LaRhGe [Pnma]; DFT (PBEsol); bulk elastic modulus: 109 GPa
SnC6P2H18Cl4 [#14], (1 0 1) surface plane; r2SCAN+rVV10; surface energy: 0.14 J/m²
N1 Sb1 Ti3 [#221]; DFT (r2SCAN); atomic volume: 14.8 Å^3/atom
eta-manganese(II) nitride; the RPA on formation and cohesion (on r2SCAN's orbitals); E_coh (RPA): 3.84 eV/atom
LaMg2Ni9 [R-3m], (10-14) surface; DFT (r2SCAN); work function Φ: 3.90 eV
NaAsS2 [P21/c]; r2SCANh; calculated lowest direct bandgap: 2.05 eV; calculated energy gap including spin-orbit interaction: 2.05 eV; mass density: 2.85 g cm⁻³ [measured: band gap = 2.23 eV, density = 2.86 g/cm³ (monoclinic, directly measured density)]
Co1 Hf1 In1 [#63]; DFT (r2SCAN); calculated band gap E_g: 0.00 eV
LiLa2MoO6 [P21/c]; hybrid DFT (HSE06); calculated band gap E_g: 1.49 eV
Ho1 Mg1 Ni1 [#189], (10-10) surface plane, non-spin-polarized; DFT (r2SCAN); work function Φ: 3.13 eV
Ag7 Cd4 Mn1 S16 Si4 [#1]; r2SCANh; atomic volume: 22.3 Å^3/atom
Bi2 Er3 Ho3 Mn1 [#189], (10-10) surface plane; DFT (r2SCAN); work function Φ: 3.35 eV
ScMn4Al8 [I4/mmm]; DFT (r2SCAN); Fermi velocity (RMS average): 3.77 10⁵ m/s
tetradymite-type Bi2TeSe2; hybrid DFT (HSE06); calculated lowest direct bandgap: 1.01 eV; calculated energy gap including spin-orbit interaction: 0.12 eV [measured: Bi2TeSe2 (alloy, R-3m): band gap = 0.25 eV (ARPES at 10-80 K)]
barium metatantalate [#162], La_Ba; the study of a defect in HSE06 (with r2SCAN's lattice and size correction); donor level below the CBM (HSE06): 1.09 eV; acceptor transition level of the defect above the valence band maximum (HSE06): 4.88 eV; HSE06 energy separation between the deepest defect level and the nearest band edge: 1.09 eV
lithium boron nitride [#136]; r2SCAN+rVV10, without spin-orbit coupling, averaged at 300 K, over all directions; direction-averaged hole mass: 1.49 mₑ
α-ZnP2O6 [C2/c], (110) surface; DFT (r2SCAN); surface energy: 0.55 J/m²
europium thiosilicate [#11]; DFT (r2SCAN); mass density: 4.61 g cm⁻³; signed distance to the hull of all other phases (positive above): -39 meV/atom; cohesive energy E_c: 4.75 eV/atom [measured: density = 4.561 g/cm³ (monoclinic, single crystal, calculated from X-ray cell)]
Al1 Fe2 Ti1 [#225], (2 1 0) surface plane; DFT (r2SCAN); surface energy: 2.25 J/m²
Bi7 Fe1 S48 Sb24 [#1]; r2SCAN+rVV10 (remark: the magnetic order is undecided); maximum local magnetic moment: 3.64 Bohr magnetons; saturation magnetization: 0.03 T; energy gain of the FM state over the most stable alternative spin configuration: 0.0 meV per magnetic atom
Ti5NbC3 [C2/m], (010) surface; DFT (r2SCAN); surface energy: 2.59 J/m²
Ca1 O6 Ru1 Sr1 Y1 [#7]; hybrid DFT (HSE06); calculated lowest direct bandgap: 2.83 eV
Mo1 S32 Ti15 [#166]; r2SCANh; ΔE_f: -1.46 eV/atom
CoNi7Ge8 [P-1]; RPBE (remark: +0.46 eV on another face); DFT-RPBE adsorption energy E_ads of N: 1.12 eV
triclinic tungsten trioxide [#2], (0 0 1) surface plane; DFT (r2SCAN); E_vac − E_VBM: 8.11 eV
Co17 Zr2 [#194]; DFT (r2SCAN); elastic shear modulus: 77 GPa; Young's modulus: 203 GPa
ilmenite-type zinc metagermanate, (0001) surface plane; band alignment (HSE06, as a correction to r2SCAN+rVV10); band-edge margin for hydrogen production at pH 7 with the HSE06 hybrid functional: 1.02 eV; E(O₂/H₂O) − E_V (HSE06, pH 7): 2.25 eV; minimum HSE06 band-edge margin of the lowest-energy surface for straddling the water redox potentials at neutral pH: 1.02 eV
Al2 Ge1 Mg1 N4 [#121]; DFT (r2SCAN); ΔE_f: -1.15 eV/atom
Ir1 Tc1 [#187]; DFT (r2SCAN); atomic volume: 14.1 Å^3/atom
β-gallium(II) sulfide [#194], start: r²SCAN; G0W0 from r2SCAN; smallest direct quasiparticle gap from G0W0 on top of r2SCAN: 2.93 eV; difference between the direct and fundamental band gaps (G0W0 from r2SCAN): 0.20 eV [measured: smallest direct gap = 3.05 eV]
B10 Ba4 Cl1 F2 Na1 O18 [#14]; DFT (r2SCAN); atomic volume: 12.3 Å^3/atom [measured: volume = 12.23 Å³/atom (296 K, diffraction)]
S2 Ti5 [#15]; DFT (r2SCAN); ΔE_f: -0.97 eV/atom
VCr2B4 [Immm], (112) surface; DFT (r2SCAN); work function Φ: 4.84 eV